Q: What does DFT-PBEsol give for IrAgCu (space group P3m1)?
A: The volume is 14.0 Å³ per atom.

Q: What does DFT (LDA) give for marcasite FeS₂?
A: The volume is 12.7 Å³ per atom.
Measurements on FeS2 (Pnnm) find a volume of 13.61 Å³/atom (diffraction).